Calculated properties

* In3BN4 (space group Pm, #6): PBE mean atomic volume 13 Å³ per atom
* Ti2WCu3 (space group P3m1, #156), at 15 GPa: PET-MAD-S 1.6 (machine-learned potential) mean atomic volume 13 Å³ per atom
* W6Cr7 (space group R-3m, #166), +0.75% biaxial strain in the (0001) plane: PET-OMat-S (machine-learned potential) mean atomic volume 14 Å³ per atom
* FeMgO2 (space group C2/m, #12): revPBE (remark: not the ground state) mean atomic volume 10 Å³ per atom
* diamond (carbon): WC mean atomic volume 6 Å³ per atom [expt.: volume 5.67 Å³/atom (313 K, diffraction)]
* hexagonal close-packed elemental rubidium: PBE mean atomic volume 92 Å³ per atom [expt.: Rb (Im-3m): volume 88.37 Å³/atom (77 K, diffraction)]
* ordered MoSe0.25Te1.75 (space group P3m1, #156), +1% uniaxial strain along [1-100]: LDA mean atomic volume 24 Å³ per atom
* Ge7C (space group P3m1, #156): GFN1-xTB (tight binding) mean atomic volume 21 Å³ per atom
* Li2PbTiO4 (space group I-4m2, #119): PBE mean atomic volume 13 Å³ per atom
* HfO2 (space group P42/nmc): optB88-vdW mean atomic volume 11 Å³ per atom [expt.: HfO2 (P21/c): volume 11.53 Å³/atom (diffraction)]
* CuZr (space group Cm), +2% biaxial strain in the (100) plane: PET-OMAD-S (machine-learned potential) mean atomic volume 17 Å³ per atom
* ilmenite-type calcium metastannate, -0.5% uniaxial strain along [0001]: rev-vdW-DF2 mean atomic volume 14 Å³ per atom [expt.: unstrained CaSnO3 (R-3): volume 13.29 Å³/atom (diffraction)]
* Pt3NiAl4 (space group R3, #146), +1% uniaxial strain along [1-100]: PET-MAD-S 1.6 (machine-learned potential) mean atomic volume 14 Å³ per atom
* TiPt3Al6 (space group Amm2, #38), at 5 GPa: PBEsol mean atomic volume 14 Å³ per atom
* InAl2P3 (space group P3m1), -3.6% biaxial strain in the (0001) plane: PET-OMAD-S (machine-learned potential) mean atomic volume 21 Å³ per atom
* Pb3C2Ge (space group Imm2, #44): vdW-DF-C09 mean atomic volume 23 Å³ per atom